Calculated properties

LaAuZn2Sn in I4mm was studied in MGGAC, where its computed band gap equals 0.00 eV.

Mg<sub>3</sub>BN<sub>3</sub> in P4/mmm was studied in mBJ (remark: doubtful), where its hole mass (harmonic mean over directions) equals 1.010 m_e.

Within DFT-PBEsol, GePtO<sub>4</sub> in Cmmm is found to have a formation energy of -1.13 eV/atom.

Within DFT-HSE06, CaAl<sub>2</sub>Ge<sub>2</sub>O<sub>8</sub> in P-3 (in the SrAl<sub>2</sub>Ge<sub>2</sub>O<sub>8</sub> lattice) is found to have a computed band gap of 5.43 eV.

Within MS-PBEl, antiperovskite La<sub>3</sub>InO is found to have a density of states within about 0.2 eV of the Fermi level of 0.576 states/eV per atom.

Al<sub>4</sub>GaN<sub>5</sub> in Immm was studied in r2SCAN+D4, where its static dielectric constant equals 20.9.

Ba<sub>2</sub>ZrTiN<sub>4</sub> in I-4 was studied in HLE17, where its electron effective mass equals 1.45 m_e.

Within DFT-PBEsol, Hf3ScTi4P4 in I4mm is found to have a longitudinal speed of sound in a polycrystal of 6.059 km/s, a transverse speed of sound in a polycrystal of 3.500 km/s and an elastic Debye temperature of 462.1 K.

AgCuAl<sub>2</sub>O<sub>4</sub> in P-6m2 was studied in DFT-PBEsol, where its volume equals 10.5 Å³/atom.

Ti4CuGa in I422 was studied in DFT-PBEsol, where its resistivity times mean free path, ρλ (in the basal plane) equals 18.17 10⁻¹⁶ Ω m², its resistivity times mean free path, ρλ (along c) equals 10.80 10⁻¹⁶ Ω m², its Poisson's ratio (Hill average) equals 0.367, its longitudinal speed of sound in a polycrystal equals 5.597 km/s, its transverse speed of sound in a polycrystal equals 2.563 km/s and its elastic Debye temperature equals 344.4 K.

Within DFT-PBEsol, Ga<sub>3</sub>AlN<sub>2</sub>As<sub>2</sub> in P3m1 is found to have a density of states within about 0.2 eV of the Fermi level of 0.124 states/eV per atom.

Mg<sub>2</sub>Ga<sub>3</sub>AlO<sub>8</sub> in R3m (biaxial ε<sub>∥</sub> = -2.25%, (0001) plane) was studied in DFT-PBEsol (remark: without LO-TO splitting), where its highest zone-center phonon equals 742 cm-1.

Tl3SbS3 in R3m was studied in DFT-r2SCAN, where its lowest optical phonon at the zone centre (negative if imaginary) equals 30.56 cm⁻¹, its mean lattice thermal conductivity at 300 K equals 0.327 W/(m K), its lattice thermal conductivity across the c axis at 300 K equals 0.341 W/(m K), its lattice thermal conductivity along the c axis at 300 K equals 0.299 W/(m K) and its mean lattice thermal conductivity at 300 K with a single isotope of each element equals 0.327 W/(m K). As measured, it has a thermal conductivity of 0.42 W/(m K) (300 K).

GeSi<sub>3</sub> in Fmm2 was studied in DFT-r2SCAN, where its volume equals 21.9 Å³/atom.

Within DFT-PBEsol, Sc4GaN5 in C2/m is found to have an electron effective mass of 0.29 m_e.

Within r2SCAN50, AcGaF<sub>6</sub> in R-3m (at 4 GPa) is found to have a computed smallest direct gap of 13.01 eV.

Cs2AgIrCl6 in Fm-3m was studied in DFT-r2SCAN (remark: without LO-TO splitting), where its highest zone-center phonon equals 322 cm-1.

Within PET-MAD-S 1.6 (machine-learned potential), HgZn<sub>4</sub>S<sub>4</sub>Te in R3m is found to have a volume of 22.5 Å³/atom.

Within r2SCAN+D3(BJ), Li<sub>3</sub>InAl<sub>2</sub>Se<sub>6</sub> in I-4 is found to have a volume of 23.7 Å³/atom.

CdInAsS in R3m (+1.5% uniaxial strain along [0001]) was studied in DFT-HSE06, where its computed band gap equals 0.79 eV.

In<sub>4</sub>AsPSb<sub>2</sub> in I-4 (+1% uniaxial strain parallel to [001]) was studied in MACE-MPA-0+D3(BJ) (machine-learned potential), where its volume equals 30.6 Å³/atom.

Nb<sub>2</sub>MoRu<sub>9</sub> in P-3m1 was studied in r2SCAN+rVV10, where its computed band gap equals 0.00 eV.

Within DFT-HSE06, InGa<sub>3</sub>As<sub>4</sub> in Pmm2 (biaxial ε<sub>∥</sub> = +1%, (010) plane) is found to have a computed band gap of 0.76 eV. In the lab, In0.25Ga0.75As (alloy, F-43m) shows a band gap of 1.18 eV (film, strained on GaAs, optical measurement).

Within DFT-r2SCAN, KAgO in P4/nmm (remark: without LO-TO splitting) is found to have a highest zone-center phonon of 334 cm-1.